formula	space group	case	theory	remark	result	measured
rhombohedral Bi₆PbS₄	No. 166	gap: HSE06, wavelength: 365, period: 100, width: 30, height: 150	an index that was given by hand	with an index that was given by hand	wire-grid polarizer extinction ratio at 365 nm 61.3 dB; wire-grid polarizer transmittance at 365 nm 58 %; 365 nm refractive index (RI) of the film 4.01; Im(ñ) of the film at 365 nm 2.56	-
cubic Pd₂LiAs	No. 225	-	DFT-PBEsol	-	theoretical density 8.86 g/cc; E_compound − E_competing phases 24 meV/atom; density of states at the Fermi energy 0.53 per eV per atom	-
rhombohedral FeCoAg₂O₄	No. 166	-	r²SCAN+U	-	largest atomic magnetic moment 3.97 μB; magnetic polarization J 0.00 T; energy change from FM to the most stable non-FM ordering -8 meV per magnetic atom	-
triclinic NiCsO₂	No. 2	temperature: 300, mass of: Cs, mass: 39.0	Boltzmann equation in r²SCAN+U, with Cs's mass set to 39	without scattering by spins	average lattice thermal conductivity at 300 K (BTE, r2SCAN+U) with the atomic mass of one element changed 3.29 W/(m K); largest eigenvalue of the κl tensor at 300 K (Peierls–Boltzmann equation, r2SCAN+U, mass of one species rescaled) 7.06 W/(m K); lowest directional κL at 300 K (r2SCAN+U, phonon BTE, one element's mass altered) 1.23 W/(m K); r²SCAN+U Boltzmann-transport phonon thermal conductivity anisotropy factor (maximum/minimum) at 300 K with one element's atomic mass altered 5.75; r2SCAN+U BTE mean phonon thermal conductivity κph at 300 K with no isotope disorder and the mass of one element substituted 3.38 W/(m K); lattice thermal conductivity along the a axis at 300 K from the Boltzmann transport equation using r²SCAN+U, with the mass of one element altered 1.48 W/(m K)	-
monoclinic TiPt₂O₆	No. 12	temperature: 300	Boltzmann equation in PET-MAD, on a structure that the potential relaxed and DFT didn't	-	coherence fraction κC/κL at 300 K (MLIP, BTE) 1.12 %; fraction of the scattering of heat-carrying phonons arising from four-phonon (4ph) processes at 300 K in a Boltzmann transport calculation with a machine learning interatomic potential (MLIP) 5.1 %; MLIP-BTE mean free path Λ50 at 50% thermal conductivity accumulation at 300 K 99.6 nm; MLIP lattice thermal conductivity in the a direction at 300 K from the phonon BTE 19.82 W/(m K); MLIP-based phonon thermal conductivity in the b direction at 300 K from Boltzmann transport theory 50.57 W/(m K); lattice thermal conductivity along the c axis at 300 K (BTE, MLIP) 14.97 W/(m K)	-
orthorhombic Cd₂PI	No. 33	-	DFT-HSE06	-	calculated min. direct gap 2.05 eV; calculated band gap with SOC 1.97 eV	-
monoclinic LaBaN₄	No. 5	-	anisotropic Eliashberg theory in r²SCAN	-	anisotropic Eliashberg Tc (r2SCAN, with any spin-orbit correction) 1.5 K	-
tetragonal HgAg₂SiTe₄	No. 121	temperature: 300	Boltzmann equation in PET-MAD, on a structure that the potential relaxed and DFT didn't	-	mean lattice thermal conductivity κL at 300 K (BTE, machine learning potential) 0.85 W/(m K); lattice contribution to the thermal conductivity at 300 K, maximum over all directions (Boltzmann transport, machine-learnt potential) 0.91 W/(m K); lattice thermal conductivity along the least conductive direction at 300 K (BTE, machine-learned potential) 0.82 W/(m K); ratio of largest to smallest principal lattice thermal conductivity at 300 K from the phonon Boltzmann equation with a machine-learnt potential 1.12; average lattice thermal conductivity without isotope scattering at 300 K from the Boltzmann transport equation with a machine-learned interatomic potential 0.86 W/(m K); average phonon linewidth-to-frequency ratio at 300 K from the Boltzmann transport equation with a machine-learned interatomic potential 5.01 %	-
monoclinic SnIn₃ZnN₅	No. 4	-	Meep, on r²SCAN+rVV10 with the gap of HSE06	-	wire-grid polarizer extinction ratio at 193 nm 54.6 dB; wire-grid polarizer transmittance at 193 nm 28 %	-
zinc-blende LiF	-	-	r²SCAN+rVV10	-	cell volume per atom 9.8 Å^3/atom	LiF (Fm-3m): volume = 8.17 Å³/atom (diffraction)
monoclinic Ti₄ScN₅	No. 12	-	DFT-r2SCAN	-	shear modulus of elasticity 192 GPa; modulus of elasticity in tension 468 GPa	-
tetragonal NbNF₂	No. 108	-	DFT-r2SCAN	-	formation energy from the elements -2.18 eV atom⁻¹	-